Computed values

| Crystal | Space group | observed | Theory | Average volume per atom [Å³/atom] |
|---|---|---|---|---|
| Ba(BF4)F | Pmn21 | - | r²SCAN+rVV10 | 13.2 |
| Ti3S | No. 63 | - | r2SCAN | 15.0 |
| Al2CoF9 | No. 164 | - | r2SCAN | 12.3 |
| GaDy2Si | No. 38 | - | r2SCAN | 22.5 |
| Ru3Pr2Ge5 | No. 72 | Ru3Pr2Ge5 (P4/mnc): volume 17.77 Å³/atom (298 K, diffraction) | r2SCAN | 18.4 |
| Sn2AuPd2 | No. 156 | - | r2SCAN | 19.5 |
| Nb14S5 | No. 62 | volume 16.24 Å³/atom (diffraction) | r²SCAN+rVV10 | 16.3 |
| Ni9Ca5As7 | No. 174 | - | r2SCAN | 16.7 |
| Co2TmGe2 | No. 139 | - | r2SCAN | 15.3 |
| InCd2CuS4 | No. 121 | - | r²SCAN+rVV10 | 22.9 |
| Be2Zr | No. 191 | - | r2SCAN | 13.7 |
| ZnLa2BaS5 | No. 140 | volume 24.20 Å³/atom (diffraction) | r²SCAN+rVV10 | 24.0 |
| LiScB2O5 | P-1 | - | HSE06 | 10.5 |
| Ag2LiNaGe2 | No. 44 | - | r2SCAN | 19.3 |
| ZnPt3Y4 | No. 25 | - | r2SCAN | 22.4 |
| WZn3O6 | No. 146 | - | r²SCAN+rVV10 | 10.6 |
| ordered In0.2Al0.8Sb | No. 82 | - | r2SCAN | 30.5 |
| GaNi6Te2 | No. 107 | - | r2SCAN | 14.4 |
| Sb2SiSe4 | No. 166 | - | rev-vdW-DF2 | 25.2 |
| Ru2KSb2 | No. 139 | - | r²SCAN+rVV10 | 23.4 |
| FeB-type PtY | No. 62 | - | r²SCAN+rVV10 | 21.8 |
| Sn4PtNi2 | No. 166 | - | r²SCAN+rVV10 | 18.9 |
| BiYO4 | No. 13 | - | r2SCAN | 13.2 |
| BiAgCs2F6 | No. 225 | - | optB86b-vdW | 20.6 |
| Rb24Cd7SnI40 | I-4m2 | - | HSEsol | 43.8 |
| Sn4FeMn | No. 97 | - | r2SCAN | 20.1 |
| Ta3CoLu12O28 | No. 5 | - | PBE0 | 12.6 |
| GdCN2Cl | No. 11 | - | r2SCAN | 14.6 |
| Ga24Ge5O48C | No. 10 | - | r²SCANh | 10.8 |
| FePt3Sb8 | P2/m | - | r2SCAN | 23.2 |
| ordered Hf0.5Ti1.5P | No. 107 | - | r2SCAN | 15.4 |
| Ag8Al7MoO16 | P-3m1 | - | r²SCANh | 11.3 |